Simulation summary

compound  symmetry  case  theory  remark  result  measured
Ag2AuSn  P3m1  -  SCAN  doubtful  density of states within about 0.2 eV of the Fermi energy 0.294 states/eV per atom; mean magnitude of the group velocity on the Fermi surface 11.04 10⁵ m/s  -
GaBP2  P3m1  -  LDA  -  B_0 116 GPa  -
InGaTe2  P3m1  -  LDA  -  E_f -0.3 eV per atom  -
ScGe2NbO8  I-4  -  PBEsol  doubtful  m_e* 1.98 m0  -
Li2TaNbO6  R3  -1% biaxial strain in the (0001) plane  PBEsol  -  calculated E_g (direct) 3.547 eV  -
Cu2InAlO4  P-3m1  -1.5% [0001] uniaxial strain  GW (G0W0 from PBEsol)  -  calculated E_g (direct) 2.488 eV  -
Cs2In2Br3F3  R3m  -  LDA  -  calculated density 5.080 g/cm^3; average distance from each atom to its closest neighbor 2.524 Å; a-axis lattice constant 7.210 Å; c-axis lattice parameter 17.25 Å; mean distance between the indium site and the 3 closest atoms 2.318 Å  -
Ru2Ir2Cu3Al7  P4mm  -  PBE  -  a-axis lattice constant 3.019 Å; c-axis lattice parameter 20.75 Å; calculated density 8.481 g/cm^3; average distance from each atom to its closest neighbor 2.572 Å  -
ordered Sn0.5Si0.5C  P3m1  -  PBEsol  -  a-axis lattice constant 3.324 Å; c-axis lattice parameter 16.39 Å; calculated density 5.426 g/cm^3; average distance from each atom to its closest neighbor 1.964 Å  -
HfV5CN5  P3m1  in the HfMo5CN5 lattice  PBE  -  net magnetization 0.0 Bohr magnetons per atom  -
ordered Cd0.25Zn0.75O  R3m  -  r2SCAN0  -  calculated E_g (direct) 2.591 eV  Cd0.25Zn0.75O (alloy, P63mc): band gap 2.46 eV (film, near-band-edge luminescence)
Li2PtSb  F-43m  -  PBE  -  B_0 79 GPa  -
YRuB  P-62m  in the ScRuB lattice  PBE  -  calculated band-gap energy 0.0 eV  -
TaNbO5  Pm  -2% [001] uniaxial strain  LDA  doubtful  calculated E_g (direct) 2.835 eV  -
Na  Im-3m  -  PBE  -  density of states within about 0.2 eV of the Fermi energy 0.468 states/eV per atom; mean magnitude of the group velocity on the Fermi surface 10.51 10⁵ m/s; Voigt–Reuss–Hill shear modulus 2.71 GPa; Hill Young's modulus E_H 7.28 GPa; C11 8.69 GPa; C12 7.34 GPa  shear modulus 2.53 GPa (bcc, 298 K), Young's modulus 6.8 GPa (bcc), C11 7.3 GPa (300 K), C12 6.47 GPa (bcc, single crystal, 299 K, adiabatic)
CoNi4Si10  Immm  +2.4% biaxial strain parallel to (001), zero out-of-plane strain  PBEsol  -  density of states within about 0.4 eV of the Fermi energy 0.249 states/eV per atom; average in-plane stress (tensile positive) 8.013 GPa  -
ordered Mg0.5Zn0.5Se  P3m1  (0001)-plane biaxial strain: -1.6%  vdW-DF-cx  without LO-TO splitting  top zone-centre optical mode 302 cm⁻¹  -
NiCu3Al8  C2  -  PBE  -  density of states within about 0.4 eV of the Fermi energy 0.370 states/eV per atom  -
B2NP  P-6m2  -  LDA  -  directional harmonic mean hole mass ⟨1/m_h*⟩⁻¹ 0.106 m0  -
LiSbS3  R3c  -  PET-OMAD-S+D3(BJ) (machine-learned potential)  -  B_0 54 GPa  -
In4Sn  C2/m  (001)-plane biaxial strain: +1.5%  PBE  -  strain along the (001) plane normal -0.968 %  -
CsICl2  R-3m  -  LDA  -  softest optical mode frequency at q = 0 (negative if unstable) 53.69 cm⁻¹; ε_∞ (isotropic average) 3.888; isotropically averaged refractive index n(λ → ∞) 1.972; linear birefringence (e-ray index minus o-ray index) 0.507  refractive index 2.15 (at 589 nm, along c)
BaHfN2  R3m  -  PBE  -  m_e* 0.38 m0  -
NbSiC2  P3m1  -  PET-OMAD-S (machine-learned potential)  -  B_0 197 GPa  -